DFT results

r²SCAN predicts that CoMg2H6 [No. 225] has a Fermi-level DOS projected onto H s states of 0.044 per eV per atom of any kind.
PBE predicts that Pd7NiMn2 [No. 65] has a maximum atomic magnetic moment μ_max of 3.87 μ_B, a spontaneous magnetization of 0.82 T, an unsigned degree of spin polarisation at E_F of 28 % and an energy of the lowest non-ferromagnetic order relative to the ferromagnetic state of 9 meV per magnetic atom.
PBE gives TbKSe4 [No. 125] a volumetric mass density of 5.14 g/cm3 and an energy relative to competing phases of 11 meV/atom.
r²SCAN predicts that PdCo9 [No. 38] has a cell volume per atom of 11.2 Å^3/atom.
r²SCAN gives ThCeAsP [No. 109] a volumetric mass density of 7.45 g/cm3, an energy relative to competing phases of 21 meV/atom, a cohesion energy of 5.77 eV per atom and a DOS at the Fermi level of 0.54 per eV per atom.
r²SCAN+U gives VFe3O6 [No. 2] an enthalpy of formation of -1.86 eV per atom.
r²SCAN+rVV10 gives HgCdS2 [I-42d] a total magnetic moment per atom of 0.00 μB per atom.
r²SCAN predicts that CoMnB [No. 51] has an enthalpy of formation of -0.28 eV per atom.
r²SCAN+U gives V6Al2O9 [No. 12] an enthalpy of formation of -2.36 eV per atom.
Experimentally, Ba2PbO4 (I4/mmm) has a band gap of 1.7 eV (tetragonal, powder). GW (G₀W₀@r²SCAN) gives Ruddlesden-Popper barium orthoplumbate [No. 139] (start: r²SCAN) a calculated energy gap of 2.64 eV.
r²SCAN+rVV10 gives CdSb2O6 [No. 162] an enthalpy of formation of -1.60 eV per atom.
r²SCAN+U predicts that RbCr2F6 [Imma] has a cell volume per atom of 15.5 Å^3/atom.
r²SCAN+rVV10 gives Cr6Cu3Na4Se12 [No. 10] a cell volume per atom of 19.1 Å^3/atom.
r²SCAN+U predicts that NaGeVO4 [No. 62] has a volumetric mass density of 3.98 g/cm3 and an energy relative to competing phases of 49 meV/atom.
r²SCAN predicts that RuCoAs4 [No. 12] has a total magnetic moment per atom of 0.00 μB per atom.
r²SCAN gives ZnPtPdPa [No. 129] a total magnetic moment per atom of 0.00 μB per atom.